## Cr4CoAl2B4 (space group Immm)
r²SCAN results
shear modulus μ: 192 GPa
tensile modulus: 455 GPa

## MoN4Ti2 (space group Pmma)
r²SCAN results
density ρ: 5.65 g/cc
atomization energy per atom: 6.14 eV per atom
total DOS at the Fermi energy: 0.09 per eV per atom

## GaSe (space group Iba2), (010) surface
r²SCAN+rVV10 results
ionization potential (IP): 5.49 eV
experiment: GaSe (P-6m2): ionisation energy 5.4 eV (ultraviolet photoemission in ultrahigh vacuum)

## MnGe (space group P63/mmc)
r²SCAN results
enthalpy of formation: -0.12 eV per atom

## Ga2MgO6Ti (space group Pna2_1)
r²SCAN results
density ρ: 4.93 g/cc
atomization energy per atom: 5.57 eV per atom

## TiW3Si2 (space group Fdd2)
r²SCAN results
enthalpy of formation: -0.34 eV per atom

## (1 0 2) CCoY surface (space group P4_2/mmc)
r²SCAN results
work function φ: 3.69 eV

## Cs4SnTe4 (space group P-43m), (310) surface
r²SCAN+rVV10 results
E_surf: 0.14 J m⁻²

## ordered Cu2W0.75Mo0.25TcO6 (space group R-3)
r²SCAN+U results
largest atom-resolved magnetic moment: 1.57 μB
net magnetization: 0.00 T
energy by which FM order is favored over the best competing order: -65 meV per magnetic atom

## AlLiTe2 (space group I-42d)
HSE06 results
enthalpy of formation: -0.86 eV per atom

## CaPo4Y2 (space group P2/c)
r²SCAN+rVV10 results
shear modulus μ: 21 GPa
tensile modulus: 51 GPa

## Cu6FeO8 (space group Fm-3m)
the RPA on a reaction (on r²SCAN's orbitals, with some energies from r²SCAN) results
remark: from its rivals
RPA average voltage vs. Li down to 0.05 V: 1.94 V

## SbB3O6 (space group C2), (111) surface
r²SCAN+rVV10 results
E_surf: 0.79 J m⁻²

## F9MoSe (space group P6_3)
r²SCAN+U+rVV10 results
enthalpy of formation: -2.24 eV per atom

## C2Cu4MnS2 (space group P-1)
r²SCAN+rVV10 results
remark: the magnetic order is undecided
magnetization M: 0.21 μ_B/atom

## tetragonal CsN3 (space group I4/mcm)
r²SCAN results
density ρ: 3.33 g/cc
atomization energy per atom: 3.95 eV per atom
experiment: density 3.5 g/cm³ (approximate)